First-principles data

compound & space group & system & method & remark & result & experimental value \\
\hline
pyrochlore Lu₂V₂O₇ & - & +1.2% strain applied along the [110] axis & r2SCAN+D3(BJ) & - & net moment 0.2 μB/atom & Lu2V2O7 (Fd-3m): net moment = 0.176 μB/atom (at 5 K, by magnetisation measurements, on a polycrystal) \\
V₃S₂Se₃Te & Cm & - & PBEsol+DMFT & - & largest lasting moment of a d shell in the paramagnet 0.607 μB; largest instantaneous moment of a d shell 1.898 μB; mass enhancement of the quasiparticles 1.563 & - \\
B₂AsSb & R3m & -1.5% strain applied along the [1-100] axis & HSE06 & - & calculated smallest direct gap 2.163 eV & - \\
argutite (germanium oxide) & - & +0.8% strain applied along the [110] axis & HSE06 & - & calculated band gap 3.6 eV & unstrained GeO2 (rutile, P42/mnm): band gap = 4.6 eV (single crystal, spectroscopic ellipsometry) \\
YScGe₂O₇ & C2 & - & r²SCAN & - & mean electron mass 0.48 m_e & - \\
Ba₂N₂Br & C2/c & -1.6% strain applied along the [100] axis & N12 & - & density of states within about 0.2 eV of the Fermi level 0.483 states/eV per atom & - \\
CsRbCa₂Bi₂ & P4mm & - & PBEsol & doubtful & static permittivity 12 & - \\
Sr2GaO4 & I4/mmm & - & r²SCAN & - & volume 14 Å³/atom & - \\
BaSr₂CaSe₄ & Cmmm & -0.75% equibiaxial strain in (010) & LDA & - & volume 29 Å³/atom & - \\
α-As2Te3 & C2/m & -1.5% uniaxial strain along [001] & SevenNet-l3i5+D3(BJ) (machine-learned potential) & - & energy relative to the unstrained cell 0.289 meV/atom; uniaxial stress, positive in tension -0.221 GPa & - \\
Ca4N2ClI & R-3m & +2.4% biaxial strain in the (11-20) plane & GAM & - & energy relative to the unstrained cell 7.293 meV/atom; mean in-plane stress, positive in tension 2.301 GPa & - \\
Sc₃GaO & P6₃/mmc & - & HSE06 & - & volume 17 Å³/atom & - \\
ordered Sc₀.₅In₀.₅N & P4/nmm & - & PBEsol & - & energy of formation -0.9 eV/atom & - \\
BaSrNF & R3m & - & r²SCAN & - & volume 21 Å³/atom & - \\
LaNiGa & P-6m2 & - & rSCAN & - & density of states within about 0.2 eV of the Fermi level 0.747 states/eV per atom; mean Fermi velocity 4.325 10⁵ m/s & - \\
Cu₃Sn & P6₃/mmc & -2% equibiaxial strain in (0001) & r²SCAN & - & strain normal to the (0001) plane 2.197 % & - \\